First-principles data

MnNiCu$_{2}$ in I4/mmm, tetragonal, cell parameters taken from MnPtCu$_{2}$ by r²SCAN (remark: without LO-TO splitting) → highest zone-center phonon 217 cm-1
TlSeS in P2$_{1}$/c, monoclinic by PBEsol → lowest optical phonon at the zone centre (negative if imaginary) 23.65 cm⁻¹
MgTiPtCu in F$\bar{4}$3m, cubic by PET-OMat-S (machine-learned potential) → formation energy -0.5 eV/atom
Rb$_{2}$BeO$_{2}$ in I4/mmm, tetragonal by r²SCAN → volume 21 Å³/atom
Ti$_{2}$FeIr$_{2}$PdAl$_{2}$ in P$\bar{4}$m2, tetragonal by PBEsol → lowest optical phonon at the zone centre (negative if imaginary) 97.86 cm⁻¹
YIn2AlN4 in I-4 by r²SCAN → bulk modulus 147 GPa
YTiPdCu in F-43m by r2SCAN+D3(BJ)-ATM → magnetic moment 0.4 μB/atom
ordered Mg$_{0.6}$Zn$_{0.2}$Cd$_{0.2}$ in Imm2, orthorhombic, P = 1 GPa by LAK → theoretical band gap 0.0 eV
HfS2 in R-3m, -0.5% uniaxial strain along [0001] by GW (G₀W₀@r2SCAN) (remark: doubtful: the step to a band edge, which was taken from another method's bands, may not hold here) → theoretical band gap 2.2 eV [experiment: unstrained HfS2 (CdI2-type layered hexagonal, P-3m1): band gap = 2.01 eV (single crystal, 300 K, optical absorption)]
LiZrSe2 in P-3m1 by r²SCAN → theoretical band gap 0.0 eV
MgCd$_{2}$Zn$_{2}$S$_{5}$ in Imm2, orthorhombic, (001) plane strained biaxially by -0.5% by HSEsol → theoretical smallest direct gap 2.711 eV, energy relative to the unstrained cell 0.229 meV/atom, mean in-plane stress, positive in tension -0.341 GPa
CuAuCdSiTe$_{4}$ in I$\bar{4}$, tetragonal by PBEsol+D3(BJ) → formation energy 0.0 eV/atom